Calculated properties

Crystal & Space group & Method & Remark & Result & experimental value \\
\hline
GdMgBC2 & C2/m & r²SCAN & - & net moment 1.40 μB per atom & - \\
Ga2SnGe2Te3 & R3m & r2SCAN+rVV10 & - & density 5.47 g/cm³; energy above competing phases 29 meV/atom; cohesive energy 3.40 eV/atom & - \\
triclinic Be₄Cl₃F₅ & #1 & HSE & - & theoretical band gap 7.70 eV & - \\
monoclinic Cs₂PbSn & #15 & HSE & - & theoretical least direct gap 1.34 eV & - \\
o-CsCu₅S₃ & - & r2SCAN+rVV10 & - & volume 18.2 Å³ per atom & volume = 18.95 Å³/atom (diffraction) \\
CaNbO2N & I212121 & r2SCAN+rVV10 & - & net moment 0.00 μB per atom & - \\
rhombohedral KTaO₃ & #148 & r²SCAN & - & density 5.85 g/cm³; energy above competing phases 50 meV/atom; cohesive energy 6.32 eV/atom & KTaO3 (perovskite type, Pm-3m): density = 7.013 g/cm³ (X-ray cell volume) \\
triclinic LiNiMn₂F₇ & #2 & r2SCAN+U & - & largest atomic moment 4.21 μB; magnetisation 0.72 T; lead of parallel spins over the best other order -17 meV per magnetic atom & - \\
BaCo(TeO3)2 & P21 & r2SCAN+U & - & theoretical least direct gap 3.48 eV & - \\
tetragonal Li₂BeF₄ & #121 & r2SCANh & - & net moment 0.00 μB per atom & - \\
monoclinic EuAlSiN₃ & #4 & r²SCAN & - & largest atomic moment 6.75 μB; magnetisation 1.12 T; lead of parallel spins over the best other order 4 meV per magnetic atom & - \\
trigonal KFe₂F₆ & #163 & r2SCAN+U & the magnetic order is undecided & net moment 0.00 μB per atom & - \\